Simulation summary

formula, space group, system, functional, result, measured
B20 manganese silicide, -, -, PBE, volume 12 Å³/atom, volume = 11.84 Å³/atom (diffraction)
Li2FeAlO4, C2221, -, r²SCAN+U, density 3.03 g/cm³; energy above competing phases 44 meV/atom, -
Zr2Ni3Si, P63/mmc, compare: mixture, PBEsol against the same mixture, energy in PBEsol above the mixture of its competing phases 41 meV per atom, -
CaMn2Si2, I4/mmm, "double counting: fixed, kelvin: 600", "PBEsol+DMFT at 600 K with a fixed double counting, paramagnetic", paramagnet's gap by DMFT 0.0 eV; paramagnet's largest lasting local moment along one axis by DMFT 2.9 μB; largest instantaneous local moment along one axis by DMFT 3.20 μB, -
MnRhP, F-43m, -, r2SCAN, formation energy -0.5 eV/atom, -
Y2TaReN6, Pc, -, r2SCAN, formation energy -1.2 eV/atom, -
KRhZn4, P4/mmm, -, r2SCAN, magnetic moment 0.0 μB/atom, -
ThZrO4, P-4m2, -, DD-r²SCANH with spin-orbit coupling, excess of the least direct gap over the band gap by DD-r2SCANH 0.11 eV, -
ScNi4B2, P42/mnm, "double counting: fixed, kelvin: 600", "PBEsol+DMFT at 600 K with a fixed double counting, paramagnetic", "paramagnet's gap by DMFT 0.0 eV; mass enhancement by DMFT 1.2; electronic heat capacity coefficient γ by DMFT, per formula unit 8.3 mJ/(mol K²); paramagnet's largest lasting local moment along one axis by DMFT 0.0 μB; largest instantaneous local moment along one axis by DMFT 1.05 μB", -
vanadium(II) iodide (VI2), Pnnm, -, r²SCAN+U+rVV10, magnetic moment 1.0 μB/atom, -
BaAgTlC3S2, P-3m1, -, r²SCAN+rVV10, density 5.40 g/cm³; cohesive energy 5.32 eV/atom; states at Fermi level 0.012 per eV per atom, -
rhodium orthovanadate (RhVO4), P21/c, -, HSE06, calculated band gap 0.5 eV, -